DFT results

formula  space group  system  functional  remark  result  experiment
NbPtS4  P2/m  -  rev-vdW-DF2  -  electronic DOS in a window of about ±0.2 eV centered on the Fermi energy 0.599 states/eV per atom  -
WReO6  P4/mmm  -  revPBE  -  Debye temperature Θ_D from the average sound velocity 585.1 K  -
W2S3Se  Pmm2  -  PBE+D3(BJ)  -  volume per atom 18.0 A^3/atom  -
AuPO2  R-3m  -  PBE  doubtful: it includes the strain energy of another functional's geometry  formation energy -0.26 eV per atom  -
In3Ga3As5Sb  Cm  +2.25% uniaxial strain along [010]  LDA  -  E_strain 3.465 meV atom⁻¹; σ (uniaxial, tension positive) 1.875 GPa  -
HfZrC2  R-3m  -1% biaxial strain in the (0001) plane  PBEsol  -  lowest optical-branch frequency at the BZ center (negative for an imaginary mode) 168.3 1/cm  -
BaGd2PtO5  P4/mbm  -  PBE+U  -  magnetic moment per atom 1.56 Bohr magnetons per atom  -
CsRbClI  R3m  -  PET-OMAD-S (machine-learned potential)  -  elastic constant C44 9.37 GPa; Poisson's ratio ν_H in the Hill approximation 0.301; polycrystalline longitudinal sound velocity 2.333 km s⁻¹; polycrystalline transverse sound velocity 1.246 km s⁻¹; Debye temperature Θ_D from the average sound velocity 117.1 K  -
ScNbO4  Pmn21  -  r2SCAN  -  calculated E_g 2.90 eV  ScNbO4 (monoclinic wolframite-type, P2/c): band gap = 4.8 eV (powder, UV-vis diffuse reflectance)
Pt4Se7Te  Cm  -  PBEsol  -  volume per atom 20.4 A^3/atom  -
cubic SrTiO3  Pm-3m  +1.6% uniaxial strain along [110]  PET-MAD-S 1.6 (machine-learned potential)  -  E_strain 2.610 meV atom⁻¹; σ (uniaxial, tension positive) 4.355 GPa  -
CsCl-type CsI  -  -  r2SCAN  -  elastic constant C44 6.62 GPa; Poisson's ratio ν_H in the Hill approximation 0.246; polycrystalline longitudinal sound velocity 2.250 km s⁻¹; polycrystalline transverse sound velocity 1.306 km s⁻¹; Debye temperature Θ_D from the average sound velocity 117.8 K  C44 = 6.29 GPa (CsCl type, single crystal, 298 K, adiabatic), Poisson's ratio = 0.255 (CsCl type, 286 K, Hill average from single-crystal constants, ultrasonic pulse), longitudinal speed of sound = 2.225 km/s (CsCl type, 286 K, Hill average from single-crystal constants, ultrasonic pulse), transverse speed of sound = 1.267 km/s (CsCl structure, polycrystal, derived from elastic constants and density, VRH average), Debye temperature = 115 K (from elastic constants)
CdSnAs2  R3m  -  PBE  -  electronic DOS in a window of about ±0.2 eV centered on the Fermi energy 0.180 states/eV per atom; mean Fermi speed 3.901 10⁵ m/s  -
Sr2Pd5Cd5  P-6m2  +2.4% biaxial strain in the (0001) plane, other dimensions held  rSCAN  -  calculated E_g 0.00 eV  -
Mg2SnGeO6  R3  +2% uniaxial strain along [11-20]  SevenNet-0 (machine-learned potential)  -  E_strain 2.896 meV atom⁻¹; σ (uniaxial, tension positive) 4.308 GPa  -
Al2BP3  C2221  C2 order  PBEsol  -  formation energy -0.40 eV per atom  -
MgFe2O4  Cmcm  -  PBE  doubtful  c 9.840 Å  -
BaSr3Si4N8  Cm  +1.5% biaxial strain in the (001) plane  HSE06@PBE  -  calculated direct gap E_g,dir 4.018 eV  -
HfWZrC3  P-3m1  at 15 GPa  PBE  -  a-axis lattice constant 3.190 Å; c 15.47 Å; density 11.92 g/cm^3; mean NN distance 2.229 Å; mean distance between the zirconium site and the 6 closest atoms 2.291 Å  -
Al2CS  R3m  -  PBE  -  a-axis lattice constant 3.457 Å; c 18.23 Å; density 2.588 g/cm^3; mean NN distance 2.044 Å; distance from sulfur to the closest atom in its first coordination shell 2.322 Å; maximum distance from S to its first-shell neighbors 2.619 Å  -
LaLi2InO4  C2/m  at 10 GPa  PBE  -  m_e* 0.40 m_e  -
TaMoN2  C2/m  -2.4% uniaxial strain along [010]  PBE  -  maximum distance from Ta to its first-shell neighbors 2.244 Å; mean transverse strain ε_trans 0.642 %  -
WS2  P63/mmc  -2.4% biaxial strain in the (0001) plane  PBE0@PBE  -  calculated direct gap E_g,dir 3.582 eV  unstrained WS2 (P63/mmc): smallest direct gap = 2.0 eV (300 K, A exciton transition energy, exciton binding not added)
ZnGeO2  P4/nmm  -  PBE  -  volume per atom 15.4 A^3/atom  -
fluorite TiO2  -  -  LDA  -  volume per atom 8.9 A^3/atom  TiO2 (P42/mnm): volume = 10.41 Å³/atom (diffraction)
WMoN2  Pmm2  -  PBEsol  -  Fermi-level density of states 0.540 states/eV per atom; mean Fermi speed 5.272 10⁵ m/s  -
V3ReS4Se4  P-6m2  -  PBE+D3(BJ)  -  magnetic moment per atom 0.23 Bohr magnetons per atom  -
InGaSSe  P-6m2  -3% uniaxial strain along [0001]  PBE+D3(BJ)  -  a-axis lattice constant 3.820 Å; c 15.67 Å; density 4.956 g/cm^3; mean NN distance 2.508 Å; distance from sulfur to the closest atom in its first coordination shell 2.407 Å; maximum distance from S to its first-shell neighbors 2.407 Å  -
ferroelectric LiNbO3  -  +0.8% uniaxial strain along [0001]  PBEsol  -  mean transverse strain ε_trans -0.216 %  -
YAl3B2N6  Cm  -  PBE  -  calculated E_g 0.99 eV  -
InAlAsSb  Pmm2  on the lattice of GaAlAsSb  PET-OMat-S (machine-learned potential)  -  lowest optical-branch frequency at the BZ center (negative for an imaginary mode) 38.17 1/cm  -
Co3Ni4Ge4  P3m1  -1% biaxial strain in the (11-20) plane  PBEsol  -  volume per atom 11.7 A^3/atom  -